Computed values

compound & symmetry & case & theory & remark & average volume per atom [A^3/atom] & expt. \\
\hline
fluorite-type nickel disilicide & - & biaxial ε_∥ = +1.2%, (001) plane & GFN1-xTB (tight binding) & - & 15.0 & unstrained NiSi2 (Fm-3m): volume = 13.17 Å³/atom (diffraction) \\
cobalt titanium trioxide (CoTiO3) & R-3, rhombohedral & biaxial ε_∥ = -3%, (10-10) plane & rigid-ion Morse (force field) & - & 10.2 & unstrained CoTiO3 (R-3): volume = 10.31 Å³/atom (diffraction) \\
Ba3ZrTi2O9 & P4/mmm, tetragonal & biaxial ε_∥ = +1%, (001) plane & DFT (PBEsol) & - & 13.5 & - \\
CuAl5 & P-3m1 & - & DFT-LDA & - & 14.8 & - \\
L12 NbRu3 & - & - & r2SCAN+rVV10 & - & 14.6 & - \\
GaAs & P63/mmc & - & rev-vdW-DF2 & - & 27.1 & GaAs (F-43m): volume = 22.59 Å³/atom (diffraction) \\
Nb3Sn & Pm-3m & - & MS2 & - & 18.6 & Nb3Sn (Pm-3n): volume = 18.49 Å³/atom (diffraction) \\
LaFe4P12 & Im-3 & -0.5% biaxial strain in the (001) plane & MACE-MPA-0 (machine-learned potential) & - & 14.0 & unstrained LaFe4P12 (Im-3): volume = 14.13 Å³/atom (diffraction) \\
Ge2SbAsTe5 & P3m1, trigonal & - & DFT-LDA & - & 26.9 & - \\
elpasolite (dipotassium sodium aluminum hexafluoride) & - & biaxial ε_∥ = -1%, (111) plane & PET-MAD-S 1.6 (machine-learned potential) & - & 13.0 & unstrained K2NaAlF6 (Fm-3m): volume = 13.36 Å³/atom (diffraction) \\
TiTa4NbC6 & Cm, monoclinic & under uniaxial strain of -4.5% in the [010] direction & DFT (PBE) & - & 10.8 & - \\
HgZnS2 & R3m & +3% biaxial strain in the (0001) plane & DFT (PBE) & - & 24.3 & - \\
CaPbHfTiO6 & P-421m & - & MACE-MPA-0 (machine-learned potential) & - & 12.8 & - \\
delta-niobium(III) nitride & - & - & DFT (PBEsol) & - & 10.5 & volume = 10.57 Å³/atom (diffraction) \\
Y2ScAlN4 & P2/m, monoclinic & at 6 gigapascals & SevenNet-l3i5 (machine-learned potential) & - & 12.1 & - \\
monoclinic Nb6C5 & - & under uniaxial strain of -2.4% in the [100] direction & DFT (PBE) & - & 12.1 & unstrained Nb6C5 (C2/m): volume = 12.00 Å³/atom (diffraction) \\
In2Al3P2As3 & Cm & +0.8% uniaxial strain along [001] & PET-OMAD-S (machine-learned potential) & - & 23.9 & - \\
B2 ZrRu & Pm-3m & -1.2% biaxial strain in the (001) plane & PET-OMAD-S (machine-learned potential) & - & 16.6 & unstrained ZrRu (Pm-3m): volume = 17.16 Å³/atom (diffraction) \\
InAl2Sb3 & P3m1, trigonal & - & PBE+D3 & - & 31.8 & - \\
Al5InN6 & P4/mmm & - & PET-OMAD-S (machine-learned potential) & - & 9.2 & - \\
Mn6ZnGeC2 & P4/mmm & +1.5% uniaxial strain along [001] & SevenNet-l3i5 (machine-learned potential) & - & 11.3 & - \\
ZrTi3O8 & P-4m2, tetragonal & at 4 gigapascals & SevenNet-0 (machine-learned potential) & - & 12.3 & - \\
AgCuCl2 & P3m1 & +2.4% biaxial strain in the (0001) plane & PET-OMat-S (machine-learned potential) & - & 23.5 & - \\
BaCrSTe & Pmm2 & - & WC & - & 27.8 & - \\
Ba2CaOsO6 & Fm-3m, cubic & biaxial ε_∥ = +1%, (111) plane & PET-OMat-S (machine-learned potential) & not the ground state & 15.3 & unstrained Ba2CaOsO6 (Fm-3m): volume = 14.60 Å³/atom (diffraction) \\
Cs2LiBiBr6 & Fm-3m, cubic & under uniaxial strain of +0.5% in the [111] direction & MACE-MPA-0 (machine-learned potential) & - & 36.8 & - \\
CaBaSn2O6 & Amm2 & at 8 GPa & DFT (PBE) & - & 13.4 & - \\
WVSe4 & P21/c, monoclinic & nonmagnetic calculation & DFT (PBEsol) & - & 18.7 & - \\
NbRu4MoC6 & P-6m2, hexagonal & - & DFT (PBEsol) & - & 10.0 & - \\
rutile GeO2 & P42/mnm & +0.8% biaxial strain in the (001) plane & rigid-ion Morse (force field) & - & 9.5 & unstrained GeO2 (P42/mnm): volume = 9.26 Å³/atom (diffraction) \\
cubic SrTiO3 & Pm-3m & - & vdW-DF-cx & - & 11.9 & volume = 11.91 Å³/atom (diffraction) \\
WPb2 & P6422, hexagonal & - & SevenNet-0 (machine-learned potential) & doubtful: it relaxed to a cell whose proportions differ from the given one's by over 8% & 24.5 & - \\